First-principles data

orthorhombic Ag2VO4 (#74) by r²SCAN -> volume per atom 13.2 Å³/atom
Na2CaZnAs2 (Pmc21) by r²SCAN -> volume per atom 21.9 Å³/atom
tetragonal BaRh2B2C (#139) by PBE -> volume per atom 13.9 Å³/atom
chalcopyrite ZnSiP2 (I-42d) by r²SCAN -> volume per atom 18.9 Å³/atom
rhombohedral Rb3CuS2 (#167) by r2SCAN+rVV10 -> volume per atom 33.5 Å³/atom
NaBF4 (I41/a) by r2SCAN0 -> volume per atom 10.5 Å³/atom; vs experiment: NaBF4 (Cmcm): volume 12.11 Å³/atom (diffraction)
tetragonal K4Tc2NCl9 (#123) by r²SCAN -> volume per atom 27.1 Å³/atom
orthorhombic Sr2Rh3ZnP4 (#21) by r²SCAN -> volume per atom 18.6 Å³/atom
monoclinic SrCoFeO4 (#9) by r²SCAN -> volume per atom 14.5 Å³/atom
monoclinic Mg2ScOsO6 (#12) by r²SCAN -> volume per atom 11.5 Å³/atom
monoclinic BaSiB2O6 (#9) by r²SCAN -> volume per atom 10.5 Å³/atom
trigonal CdFeF6 (#163) by r2SCAN+U -> volume per atom 13.4 Å³/atom
orthorhombic Ta4Fe5Si3 (#38) by PBE -> volume per atom 13.2 Å³/atom
orthorhombic potassium fluoroberyllate (#70) by r²SCAN -> volume per atom 16.0 Å³/atom; vs experiment: K2BeF4 (Pnma): volume 14.41 Å³/atom (diffraction)
monoclinic RbCuMn3S4 (#10) by r²SCAN -> volume per atom 25.0 Å³/atom
rhombohedral AlMoO3 (#148) by r2SCAN+U+rVV10 -> volume per atom 10.1 Å³/atom
hexagonal holmium digallide (#191) by r²SCAN -> volume per atom 20.4 Å³/atom; vs experiment: volume 20.51 Å³/atom (diffraction)
CsAl(SO4)2 (P-3m1) by r²SCAN -> volume per atom 15.4 Å³/atom
monoclinic chromium difluoride by PBE+U -> volume per atom 13.9 Å³/atom; vs experiment: volume 12.96 Å³/atom (diffraction)
tetragonal OsAl3 (#136) by PBE -> volume per atom 17.9 Å³/atom
rhombohedral AuCrS2 (#166) by r2SCAN+rVV10 -> volume per atom 18.9 Å³/atom; vs experiment: AuCrS2 (R3m): volume 18.78 Å³/atom (diffraction)
cubic TiMo (#221) by r²SCAN -> volume per atom 15.7 Å³/atom
tetragonal Cs5CoCl5F3 (#99) by r²SCAN -> volume per atom 27.8 Å³/atom
LiVCl3 (C2/m) by r2SCAN+U+rVV10 -> volume per atom 20.7 Å³/atom